Calculated properties

Task: estimate the r2SCAN+rVV10 result for B2 NiGa.
Answer: a-axis lattice constant 2.868 Å
When NiGa (Pm-3m) is measured, a = 2.879 Å (β, CsCl type).

Q: What does revPBE give for InSb-I?
A: The a-axis lattice constant is 6.694 Å.
Experimentally, InSb (F-43m) has a = 6.479 Å (zincblende).

Task: estimate the r2SCAN+D4 result for La4FeSb2Se10 (space group Pbcm).
Answer: E_form -1.5 eV per atom

Q: What does LDA give for KTiO(AsO4) (space group Pna21)?
A: The ε(0) is 20.
In experiments on it, the static permittivity is 18.

Task: estimate the CAM-B3LYP result for α-Mg3Sb2 (after r2SCAN+rVV10 structural relaxation).
Answer: theoretical E_gap 2.9 eV
Experiment gives Mg3Sb2 (P-3m1) a band gap of 0.82 eV (0 K).

Task: estimate the PBE0 result for cubic ZrO2 (space group Fm-3m) (remark: without LO-TO splitting).
Answer: highest Γ-point phonon frequency 581 cm^-1
Experiment gives ZrO2 (monoclinic, P21/c) a highest zone-centre phonon of 757 cm⁻¹ (highest Raman-active mode, Raman spectroscopy).

Task: estimate the AM05 result for cubic Laves phase TaCo2.
Answer: local spin moment on Co 0.31 Bohr magnetons

Task: estimate the r2SCAN0 result for PdPb2 (space group I4/mcm).
Answer: a-axis lattice constant 6.804 Å and c 5.996 Å
Experiment gives PdPb2 (I4/mcm) a = 6.84, c = 5.82 Å (CuAl2 type (C16)).

Q: What does AM05 give for orthorhombic La4Ni3O10 (space group Cmce, No. 64)?
A: The a-axis lattice constant is 5.362 Å, the b-axis lattice constant is 27.370 Å and the c is 5.436 Å.
In experiments on La4Ni3O10 (Cmce), a = 5.413, b = 27.96, c = 5.462 Å (diffraction, on the paper's own axes).

Task: estimate the HSE06+D3 result for Sr2Nb2O7 (space group Cmc21).
Answer: volume per atom 13 Å^3/atom
In the lab, it shows a volume of 13.58 Å³/atom (diffraction).

Q: What does MS2 give for CePO4 (space group P21/c)?
A: The a-axis lattice constant is 6.440 Å, the b-axis lattice constant is 7.028 Å, the c is 8.191 Å and the unit-cell angle β is 126.09 degrees.
Measurements on it find b = 7.016 Å (diffraction, on the paper's own axes).

Q: What does PBE0 give for Ce3Ga3Ge2O10S3 (space group P-62c)?
A: The local spin moment on Ce is 0.94 Bohr magnetons.

Task: estimate the HSE06 result for KYbSiS4 (space group P21).
Answer: theoretical minimum direct band gap 2.14 eV

Task: estimate the PBE0 result for InBr (space group Cmcm).
Answer: ε(0) 43
As measured, it has a static permittivity of 34.7.

Q: What does BLYP give for Ca2CuO3 (space group Immm, No. 71)?
A: The longitudinal sound velocity is 6.67 km/s, the shear wave velocity is 3.71 km/s and the θ_Debye is 507 K.
When it is measured, the Debye temperature is 513 K (polycrystal, calorimetric, heat capacity fit).

Task: estimate the r2SCAN+D3 result for hexagonal Pd2Si.
Answer: E_form -0.7 eV per atom
As measured, it has a formation enthalpy of -240 kJ/mol (298 K).

Q: What does HSE06 give for Li2B4O7 (space group I4_1cd, No. 110)?
A: The ε(0) is 5.
In experiments on it, the static permittivity is 9.5 (single crystal, (110) cut, <001> propagation SAW substrate).

Task: estimate the revTPSS result for FePS3 (space group C2/m, No. 12) (remark: it relaxed far from the starting structure).
Answer: E_form -0.3 eV per atom

Q: What does HSE06+D3 give for BaHo2ZnO5 (space group Pnma, No. 62)?
A: The ε(0) is 17.
When it is measured, the static permittivity is 17.2 (ceramic, at 9.8 GHz).

Task: estimate the BLYP result for B2 ScRh.
Answer: volume per atom 17 Å^3/atom
In experiments on it, the volume is 16.45 Å³/atom (diffraction).

Task: estimate the PET-OMat, Reuss's bound at 300 K, on a structure that the potential relaxed and DFT didn't result for chalcopyrite ZnSnP2 (space group I-42d, No. 122).
Answer: bulk modulus B 62 GPa
When it is measured, the bulk modulus is 69.4 GPa (chalcopyrite, 298 K).

Q: What does HSE06 give for B20 CoSi (space group P213)?
A: The local spin moment on Co is 1.17 Bohr magnetons.

Q: What does RPBE give for alabandite (MnS)?
A: The local spin moment on Mn is 4.19 Bohr magnetons.
As measured, it has an ordered moment of 5 μB (α, for Mn, 4.2 K).

Q: What does HSEsol give for Ba3MgTa2O9 (space group P-3m1)?
A: The E_form is -3.2 eV per atom.

Task: estimate the revTPSS result for spinel FeV2O4.
Answer: a-axis lattice constant 8.411 Å
In experiments on it, a = 8.47 Å (spinel).

Q: What does HSE06+D3 give for NbAu2 (space group P6/mmm, No. 191)?
A: The E_form is -0.2 eV per atom.

Task: estimate the PBEsol result for hcp Co (space group P63/mmc).
Answer: net spin moment 1.6 μB/atom
Measurements on it find a saturation moment per atom of 1.71 μB (hcp).

Q: What does r²SCAN give for HoIr (space group Pm-3m) (remark: in its own antiferromagnetic order; 4f moments left out)?
A: The net spin moment is 0.0 μB/atom.

Q: What does AM05 give for CsSmGeSe4 (space group P2_12_12_1, No. 19)?
A: The volume per atom is 32 Å^3/atom.
When CsSmGeSe4 (P212121) is measured, the volume is 31.04 Å³/atom (298 K, diffraction).

Task: estimate the optB86b-vdW result for rock-salt TmAs (space group Fm-3m, No. 225).
Answer: E_form -1.6 eV per atom
When it is measured, the formation enthalpy is -72.8 kcal/mol (NaCl structure).

Task: estimate the PBEsol result for C40 VSi2 (space group P6_422, No. 181).
Answer: E_form -0.6 eV per atom
When it is measured, the formation enthalpy is -125.52 kJ/mol (298 K).

Task: estimate the PBE+D3 result for B20 FeGe (space group P2_13, No. 198).
Answer: E_form -0.2 eV per atom